First-principles data

Calculations on zinc-blende silicon carbide (+2% (111) biaxial strain) with Tersoff (force field) yield a V/N of 10.7 Å^3/atom. Experimentally, unstrained SiC (F-43m) has a volume of 10.35 Å³/atom (diffraction).
Calculations on CaZnO2 (R-3m) with r2SCAN yield a V/N of 11.6 Å^3/atom.
Calculations on zinc-blende Si$_{0.5}$Ge$_{0.5}$ (F$\bar{4}$3m) with r2SCAN yield a V/N of 21.5 Å^3/atom.
Calculations on Sb$_2$STe$_2$ (Cm) with rev-vdW-DF2 yield a V/N of 30.2 Å^3/atom.